| crystal | space group | case | method | remark | result | measured |
|---|---|---|---|---|---|---|
| ordered Cd₀.₇₅Hg₀.₂₅Te | Cm | (0 1 0) face, film thickness 11.5 Å | LDA | doubtful: it includes the strain energy of another functional's geometry | surface energy 0.28 J/m² | - |
| B₈N₄AsP₃ | R3m | - | GGA-PBEsol | - | volume 8.9 Å³ per atom | - |
| TiPtSi2 | Pmc21 | (010) surface, 19.9 Å film | optB86b-vdW | - | theoretical band gap 0.00 eV | - |
| SiO₂ | Cc | - | PBE+D3(BJ) | doubtful: it includes the strain energy of another functional's geometry | formation energy -2.73 eV per atom | formation enthalpy -907.4 kJ/mol (298.15 K, assessed thermochemical data) |
| Sc₂YN₃ | C2/m | (0 1 0) face, film thickness 9.9 Å | PET-OMat-S (machine-learned potential) | - | surface energy 2.04 J/m² | - |
| SiSe₂ | Ibam | Seᵢ×, supercell size: 48 atoms, chemical potential limit: Si-rich | r²SCAN+D3(BJ) | doubtful: it includes the strain energy of another functional's geometry | formation energy 1.75 eV | - |
| ordered Hg₀.₅Zn₀.₅S₀.₅Te₀.₅ | R3m | Li_Hg, substituted fraction x = 1/7 | r²SCAN | - | theoretical widest gap near the Fermi level 0.509 eV | - |
| CuPtAsS₂ | Cmc2₁ | V_S× (next to 2 Cu and 2 Pt), 30-atom supercell, elemental reference states | GGA-PBEsol | - | formation energy 2.18 eV | - |
| TlCl | Fm-3m | (001) surface, 16.3 Å film | PBE0@PBE | - | theoretical band gap 4.27 eV | bulk TlCl (cubic, Pm-3m): band gap 3.2 eV |
| AuAlV2O7 | C2 | Zr substituting for V, 1 in 6 | GGA-PBEsol | - | substitution energy -1.24 eV | - |
| wurtzite BP | P6₃mc | (10-10) face, film thickness 11.0 Å | WC | - | ionization energy 4.83 eV | - |
| ordered Ga₀.₈₇₅Al₀.₁₂₅P₀.₇₅Sb₀.₂₅ | Pm | - | GGA-PBEsol | - | lattice constant a 9.457 Å; lattice constant b 3.951 Å; lattice constant c 9.458 Å | - |
| InTe | P6₃/mmc | - | PBE+D3(BJ) | - | theoretical smallest direct gap 0.316 eV | InTe (P63/mmc): band gap 1.8 eV (film, 2 layers, scanning tunnelling spectroscopy) |
| ReMo₂TaS₈ | Pmm2 | Br_S (next to 1 Mo and 2 Ta), substituted fraction x = 1/16 | PET-OMAD-S (machine-learned potential) | doubtful: it includes the strain energy of another functional's geometry | substitution energy 0.11 eV | - |
| wurtzite CdTe | P63mc | (10-10) surface, 15.9 Å film | RPBE+D3 | - | electron affinity 3.88 eV | CdTe (F-43m): electron affinity 4.28 eV (p-type) |
| AlRe₂B₂ | Cmmm | (1 1 0) face, film thickness 5.9 Å | r²SCAN | - | mean distance to the nearest neighbour 2.073 Å; distance between the film's outermost nuclei 4.684 Å; shortest distance between two atoms 1.758 Å | - |